Calculated properties

HSE predicts that the magnesium indium gallium sulfide MgInGaS4 (R3m) has a calculated smallest direct gap of 2.04 eV. HSE gives KCuSnSe3 (P2221) a calculated smallest direct gap of 1.28 eV, a D_calc of 4.68 g/cm^3 and a formation energy with respect to competing phases of 42 meV/atom. When KCuSnSe3 (C2/c) is measured, the band gap is 1.04 eV. HSE predicts that RbAgO (I4/mmm) has a calculated smallest direct gap of 2.85 eV. HSE gives Be2GeO4 (R-3) a calculated smallest direct gap of 6.22 eV. HSE gives the gold indium tin telluride AuInSnTe4 (I-4) a calculated smallest direct gap of 0.71 eV. r2SCAN+rVV10 gives Dy3CuSiSe7 (P63) (remark: 4f levels left out) a calculated smallest direct gap of 2.06 eV. HSE predicts that CsGeBrCl2 (Cm) has a calculated smallest direct gap of 1.74 eV. HSE predicts that HfSeS2 (P21/m) has a calculated smallest direct gap of 1.75 eV. HSE gives NaCuCO3 (Ibca) a calculated smallest direct gap of 3.88 eV. HSE06+D3 predicts that Sb2S2BrCl (Pmc21) has a calculated smallest direct gap of 2.53 eV, a D_calc of 4.76 g/cm^3 and a formation energy with respect to competing phases of 1 meV/atom. HSE gives CaMgSn2O6 (R-3) a calculated smallest direct gap of 4.67 eV. HSE predicts that half-Heusler HfIrAs (F-43m) has a calculated smallest direct gap of 0.23 eV. HSE predicts that the lithium copper oxide Li3CuO2 (R-3m) has a calculated smallest direct gap of 3.87 eV. HSE predicts that the lithium lanthanum titanium oxide LiLaTi2O6 (Cmmm) has a calculated smallest direct gap of 3.32 eV. HSE predicts that orthorhombic MgSiN2 has a calculated smallest direct gap of 5.98 eV. In experiments on MgSiN2 (Pna21), the smallest direct gap is 6.35 eV (film, optical transmittance). r²SCAN gives K2NiF4-type Rb2ZnF4 (I4/mmm) a calculated smallest direct gap of 6.41 eV. r2SCAN+rVV10 gives the mercury cadmium chromium oxide HgCdCr2O8 (C2/m) a calculated smallest direct gap of 2.09 eV. HSE06+D3 predicts that Ga2B3N3Te2 (P3) has a calculated smallest direct gap of 1.31 eV, a D_calc of 4.03 g/cm^3 and a formation energy with respect to competing phases of 132 meV/atom. HSE predicts that the barium samarium tantalum oxide Ba2SmTaO6 (C2/m) (remark: 4f levels left out) has a calculated smallest direct gap of 5.14 eV. HSE gives the lithium aluminum arsenide Li3AlAs2 (Ibam) a calculated smallest direct gap of 2.00 eV. HSE predicts that the mercury fluoride HgF (I4/mmm) has a calculated smallest direct gap of 3.67 eV. HSE06+D3 gives CdIn2Se4 (R-3m) a calculated smallest direct gap of 0.83 eV, a D_calc of 5.82 g/cm^3 and a formation energy with respect to competing phases of 42 meV/atom. In the lab, CdIn2Se4 (P-42m) shows a smallest direct gap of 1.72 eV (photocurrent spectral response in a photoelectrochemical cell). In the lab, CdIn2Se4 (tetragonal pseudocubic, P-42m) shows a density of 5.54 g/cm³. r²SCAN predicts that BiClF2 (P-3m1) has a calculated smallest direct gap of 3.15 eV. HSE gives the thallium copper telluride TlCuTe (Pnma) a calculated smallest direct gap of 1.29 eV.